Calculations on neutral Si on the Ge site (Si(Ge)) in ordered Ge₀.₂₅Si₀.₇₅ (Pmm2) (under +1% of biaxial strain in the (100) plane ({110} on the underlying cubic axes), 32-atom cell, Si-rich) with PET-OMAD-S (machine-learned potential) yield a formation enthalpy of 0.03 eV. Calculations on the CaZrSi₂(010) surface (Amm2) (8.2 Å film) with PBE yield a D(EF) of 0.841 states/eV per atom. Calculations on the (11-20) surface of L11 CoPt (R-3m) (9.3 Å film) with PBEsol yield a net magnetization of 1.12 μB/atom. With PBEsol, we obtain for ordered Cs₀.₂₅Rb₁.₇₅O (R3m) a calculated VBM–CBM gap of 0.55 eV. Calculations on a Bi substitutional on Te (Bi(Te)) (site 1 of 4) in ordered CdS₀.₂Te₀.₈ (Cm) (1 in 12) with PBE+D3 (remark: doubtful: the moment doesn't fit the electron count, so bands are partly filled on this k-mesh) yield a calculated ε(lowest unoccupied) − ε(highest occupied) of 0.000 eV. With LAK, we obtain for the trigonal tellurium(0001) surface (P3₁21) (15.9 Å film) a work function of 4.37 eV. As measured, Te (P3121) has a work function of 4.95 eV. Calculations on ordered InAs₀.₇₅P₀.₂₅ (P-43m) with r2SCAN yield a maximum zone-centre vibrational frequency of the computational cell of 297.8 cm-1 and an alloy formation enthalpy from the F-43m parent compounds InAs and InP of 4.020 meV atom⁻¹. With PBEsol, we obtain for a neutral Ti vacancy (site 2 of 2) in HfTi2GeO8 (Cmm2) (24-atom cell) (remark: doubtful: the moment doesn't fit the electron count, so bands are partly filled on this k-mesh) a net spin magnetic moment per cell of 3.555 μ_B and a maximum site-projected spin moment of 0.668 μ_B.